Calculated properties

formula  space group  system  theory  remark  result  measured
Heusler MnCo2Sb  -  at 1.5 GPa  PBEsol  -  lowest ω_opt(Γ) (< 0 if imaginary) 202.7 cm⁻¹  -
RuNbZr2N4  Pmm2  -  r²SCAN+rVV10  -  cell volume per atom 12 A^3/atom  -
MoTa5  Cmmm  -  r²SCAN+SOC  -  DOS within ~0.2 eV of E_F 1.070 states/eV per atom  -
tetragonal YNbO4  I41/a  -  SevenNet-l3i5 (machine-learned potential)  -  cell volume per atom 13 A^3/atom  YNbO4 (C2/c): volume 12.36 Å³/atom (diffraction)
Fe4Y4B3C  I4mm  -  PBEsol  doubtful: it relaxed to a cell whose proportions differ from the given one's by over 8%  cell volume per atom 15 A^3/atom  -
Ga2IrSc  Cmcm  +3% uniaxial strain along [010]  PET-OMat-S (machine-learned potential)  -  lowest ω_opt(Γ) (< 0 if imaginary) 62.40 cm⁻¹  -
Mn2HfGeN4  Cm  -  r²SCAN  not the ground state  lowest ω_opt(Γ) (< 0 if imaginary) -175.9 cm⁻¹  -
In2MnSc3  P4/mmm  -  HSE06  doubtful  E_form -0.4 eV atom⁻¹  -
D019 SnFe3  P63/mmc  -  SCAN  -  magnetization M 2.0 μB per atom  net moment 1.7 μB/atom (at 2 K, by SQUID magnetometry, on a single crystal)
RbPN2  Fd-3m  -  TASK  doubtful  harmonic mean of the directional hole effective masses 0.680 m₀  -
Ga2Au2MgBa  P-3m1  -  MACE-MPA-0 (machine-learned potential)  -  second-order elastic constant C44 19.80 GPa; VRH Poisson's ratio 0.307; longitudinal sound velocity v_l (polycrystalline) 3.206 km/s; isotropic aggregate V_S 1.691 km/s; elastic Debye temperature θ_D 197.5 K  -
ordered Na0.5Li0.5NiO2  P-1  -  HSE06  -  magnetization M 0.2 μB per atom  -
Ag4C2S3O3  Pm  -  r²SCAN  doubtful: the cell and its end members may not have kept one structure  mixing enthalpy with respect to P21/m Ag2CO3 and P21/m Ag2CS3 -15.13 meV atom⁻¹  -
Zn3BeS2Se2  R3m  -  PET-OMAD-S (machine-learned potential)  -  K_0 72 GPa  -
Ag3ZnMg2Sr2Si4  Cm  -  PET-MAD-S 1.6 (machine-learned potential)  -  shear modulus (VRH average) 31.08 GPa; E_Hill 79.61 GPa; highest Gamma-point phonon wavenumber of the calculated cell 295.0 cm⁻¹; mixing enthalpy with respect to P-3m1 SrMgAg2Si2 and P-3m1 SrMgZn2Si2 -2.688 meV atom⁻¹; VRH Poisson's ratio 0.281; longitudinal sound velocity v_l (polycrystalline) 4.588 km/s  -
Rb2TeSOF4  Cm  -  DD-RSH-CAM+SOC  -  theoretical lowest direct band-gap energy E_dir 5.930 eV  -